Calculations on MgRu2Ta in #225 with GGA-PBEsol (remark: without LO-TO splitting) yield a highest zone-center phonon of 336 cm⁻¹.
Calculations on HfTe2 in #186 (keeping the TiTe2 lattice) with r2SCAN+rVV10 (remark: without LO-TO splitting) yield a highest zone-center phonon of 205 cm⁻¹.
Calculations on CrAu3 in Pm-3m with vdW-DF2 (remark: without LO-TO splitting) yield a highest zone-center phonon of 143 cm⁻¹.
With HSE06 hybrid DFT, we obtain for Rh5W3 in #38 (remark: without LO-TO splitting) a highest zone-center phonon of 253 cm⁻¹.
Calculations on MoW3 in #71 (keeping the TaW3 lattice) with EAM (force field) (remark: without LO-TO splitting) yield a highest zone-center phonon of 245 cm⁻¹.
With WC, we obtain for TiZnIn2 in P4/mmm (remark: doubtful: differences from other cells or methods may come from unequal k-meshes, smearings or other settings; without LO-TO splitting) a highest zone-center phonon of 247 cm⁻¹.
With r2SCAN meta-GGA, we obtain for B7N5P2 in I-4m2 (at 5 GPa) (remark: without LO-TO splitting) a highest zone-center phonon of 1150 cm⁻¹.
Calculations on Al4As4GaSb in #119 with r2SCAN meta-GGA (remark: without LO-TO splitting) yield a highest zone-center phonon of 382 cm⁻¹.
Calculations on Ru2Si in Fm-3m (at 4 GPa) with CHGNet 0.3.0 (machine-learned potential) (remark: without LO-TO splitting) yield a highest zone-center phonon of 290 cm⁻¹.
With AM05, we obtain for rock-salt ZnO in Fm-3m (remark: without LO-TO splitting) a highest zone-center phonon of 237 cm⁻¹. In the lab, ZnO (P63mc) shows a highest zone-centre phonon of 552 cm⁻¹ (the silent B1 mode, at 10 K, by inelastic neutron scattering, on a single crystal).
With r2SCAN meta-GGA, we obtain for Hg4Se5TeZn2 in #156 (remark: without LO-TO splitting) a highest zone-center phonon of 216 cm⁻¹.
With GGA-PBEsol, we obtain for L12 Rh3Ta in #221 (remark: without LO-TO splitting) a highest zone-center phonon of 229 cm⁻¹.
With GGA-PBEsol, we obtain for SrScGa2 in Amm2 (remark: without LO-TO splitting) a highest zone-center phonon of 226 cm⁻¹.
Calculations on BaSn2 in #164 with r2SCAN meta-GGA (remark: without LO-TO splitting) yield a highest zone-center phonon of 156 cm⁻¹.
Calculations on AlB2-type B2Zr in #191 (under +3% shear between [0001] and [1-100]) with HISS (remark: without LO-TO splitting) yield a highest zone-center phonon of 828 cm⁻¹.
With GGA-PBEsol, we obtain for Au2InSb in #166 (uniaxially strained by +2.4% along [1-100], zero transverse strain) (remark: without LO-TO splitting) a highest zone-center phonon of 120 cm⁻¹.